First-principles data

crystal	space group	case	functional	remark	result	measured
MgMnTa2Se6	P1	-	r2SCAN+rVV10	-	ΔH_f -1.00 eV atom⁻¹	-
orthorhombic TlPr₂MnTe₅	Pmmn, No. 59	-	DFT-r2SCAN	4f moments left out	net magnetic moment μ 0.00 μB/atom	-
orthorhombic BaZrSe₃ (barium zirconium selenide)	Pnma, No. 62	-	DFT-r2SCAN	-	shear modulus 30 GPa; Young's modulus E 78 GPa	-
orthorhombic W₂RuSi₃	P2₁2₁2₁, No. 19	-	DFT-r2SCAN	-	ρ_calc 10.98 g cm⁻³; E_hull (compound itself excluded from the hull) 98 meV per atom; cohesion energy 6.32 eV atom⁻¹; N(E_F) 0.43 per eV per atom	-
stannite Cu₂HgSiTe₄	I4̄2m, No. 121	-	r2SCAN+rVV10	-	bulk modulus B 57 GPa	-
Cd4O(OH)3Cl3	C2/m	-	r2SCAN+rVV10	-	net magnetic moment μ 0.00 μB/atom	-
TiTaN2	R-3m	-	DFT-r2SCAN	-	V/N 10.1 Å³ per atom	-
trigonal CdGaBiSe	P3m1, No. 156	start: HSE06	G0W0@HSE06 with spin-orbit coupling	-	energy margin of the topological classification (G0W0) 0.54 eV	-
tetragonal Tl₂CdSnTe₄	I4̄2m, No. 121	-	HSE06 with spin-orbit coupling	-	calculated bandgap energy 0.70 eV	-
monoclinic Cd₄MnFe₄Al₆S₂₀	C2, No. 5	-	DFT-r2SCAN	-	bulk modulus B 40 GPa	-
tetragonal Co₈TeO₁₀	I4̄m2, No. 119	-	r2SCAN+U+rVV10	-	ρ_calc 5.30 g cm⁻³; E_hull (compound itself excluded from the hull) 157 meV per atom	-
tetragonal Al₂SnTe	I4̄2d, No. 122	-	r2SCAN+rVV10	-	ρ_calc 4.15 g cm⁻³; E_hull (compound itself excluded from the hull) 84 meV per atom; cohesion energy 3.49 eV atom⁻¹	-
hexagonal CsVF₃	P6₃/mmc, No. 194	temperature: 300	DFT-r2SCAN	-	proportion of heat-carrying phonon scattering due to four-phonon interactions in an r2SCAN BTE calculation at room temperature 31.0 %; phonon mean free path at 50% cumulative lattice thermal conductivity at room temperature (BTE, r2SCAN) 3.8 nm	-
orthorhombic Cr₂Ga₃Si	Cmce, No. 64	-	DFT-r2SCAN	-	V/N 15.0 Å³ per atom	-
Sr6C	C2/m	-	DFT-r2SCAN	the magnetic order is undecided	largest local moment 0.08 μB; magnetisation μ_0M 0.02 T; absolute value of the spin polarization at E_F 3 %	-
orthorhombic InSb (indium antimonide)	Pnnm, No. 58	-	r2SCAN+rVV10	-	bulk modulus B 42 GPa	InSb (F-43m): bulk modulus 48.31 GPa
orthorhombic MoNi₄P	Cmcm, No. 63	-	DFT-r2SCAN	-	ρ_calc 8.84 g cm⁻³; E_hull (compound itself excluded from the hull) 60 meV per atom; cohesion energy 4.86 eV atom⁻¹; N(E_F) 0.90 per eV per atom	-
monoclinic Ti₃AuSb₅	C2/m, No. 12	-	r2SCAN+rVV10	-	ΔH_f -0.37 eV atom⁻¹	-
cubic Ca₃YFe₄Sn₁₂	Pm3̄n, No. 223	-	DFT-r2SCAN	-	bulk modulus B 60 GPa	-
tetragonal Ca₂La₃Fe₂Nb₂P₂N₇	I4/mmm, No. 139	double counting: fixed, bands: r2scan, kelvin: 600	r2SCAN+DMFT at 600 K with a fixed double counting, paramagnetic	-	paramagnetic DMFT band gap 0.0 eV; largest long-lived local moment along one axis in paramagnetic DMFT 0.47 μB; largest single-axis instantaneous local moment from dynamical mean-field theory 1.85 μB	-
Eu3Dy2Si3	Cmm2	-	DFT-r2SCAN	-	ρ_calc 6.81 g cm⁻³; E_hull (compound itself excluded from the hull) 17 meV per atom; N(E_F) 0.46 per eV per atom	-
orthorhombic CrSeAt	Pmmn, No. 59	-	DFT-HSE06	-	calculated minimum direct band gap 0.74 eV	-
monoclinic Mn₂HTeBr	C2, No. 5	-	r2SCAN+rVV10	-	ΔH_f -0.44 eV atom⁻¹	-
trigonal Ga₃C	P3̄m1, No. 164	-	DFT-r2SCAN	-	ΔH_f 0.40 eV atom⁻¹	-
chalcopyrite zinc germanium nitride	-	-	DFT-r2SCAN	-	ρ_calc 6.09 g cm⁻³; cohesion energy 4.06 eV atom⁻¹	-
tetragonal Th₆Ir₂O₈H₉	P4/m, No. 83	-	derived from the RPA on the volume (on r2SCAN's orbitals)	-	RPA mass density 10.94 g cm⁻³	-
CuSi3	R-3m	-	DFT-r2SCAN	-	V/N 18.0 Å³ per atom	-
orthorhombic AgTaS₃	Cmcm, No. 63	-	DFT-r2SCAN	-	V/N 18.6 Å³ per atom	volume 18.39 Å³/atom (diffraction)
monoclinic Sc₂SiTe₅	C2/m, No. 12	-	r2SCAN+rVV10	-	ΔH_f -0.93 eV atom⁻¹	-
AlClF4	P21/c	-	DFT-HSE06	-	calculated bandgap energy 5.00 eV	-
rhombohedral CsBiTe₂	R3̄m, No. 166	-	r2SCAN+rVV10	-	V/N 40.4 Å³ per atom	-
monoclinic Er₂MoO₅	C2/m, No. 12	-	DFT-r2SCAN	-	bulk modulus B 184 GPa	-